Computed values

magnesium aluminum oxide (MgAl2O4) (P2/c) by r2SCAN -> bulk modulus 212 GPa; vs experiment: MgAl2O4 (spinel, Fd-3m): bulk modulus = 195 GPa (isothermal)
RuZrPo (F-43m) by r2SCAN -> bulk modulus 136 GPa
calcium hafnium nitride (CaHf2N3) (P-3m1) by r2SCAN -> bulk modulus 209 GPa
HoB4 (P4/mbm) by r2SCAN -> bulk modulus 188 GPa; vs experiment: bulk modulus = 177.7 GPa (powder, 295 K, diamond-cell XRD to 10 GPa)
Na2H3IO6 (R3) by r²SCAN+rVV10 -> bulk modulus 48 GPa
scandium vanadium carbide (Sc12V8C19) (P2/m) by r2SCAN -> bulk modulus 189 GPa
Ni4ThSrGe2As2 (P4/mmm) by r2SCAN -> bulk modulus 78 GPa
tantalum phosphide (TaP) (I41md) by r2SCAN -> bulk modulus 215 GPa; vs experiment: bulk modulus = 225 GPa (synchrotron XRD in a diamond anvil cell)
potassium sodium gallium telluride (KNa3Ga4Te8) (Cc) by r²SCAN+rVV10 -> bulk modulus 22 GPa
lanthanum silver tantalum oxide (LaAgTa2O7) (Imma) by r2SCAN -> bulk modulus 178 GPa
hafnium zirconium oxide (Hf3ZrO8) (P-1) by r²SCAN+rVV10 -> bulk modulus 187 GPa
nickel tin antimonide (Ni3Sn2Sb) (Cmcm) by r2SCAN -> bulk modulus 128 GPa
strontium calcium tin oxide (SrCa2Sn2O7) (Cmc21) by r²SCAN+rVV10 -> bulk modulus 148 GPa
Al2Ti3Se8Br2 (R-3m) by r²SCAN+rVV10 -> bulk modulus 26 GPa
W4ThSrSi4C2 (P4/mmm) by r2SCAN -> bulk modulus 181 GPa
tungsten phosphide (W2P) (P4/nmm) by LDA -> bulk modulus 281 GPa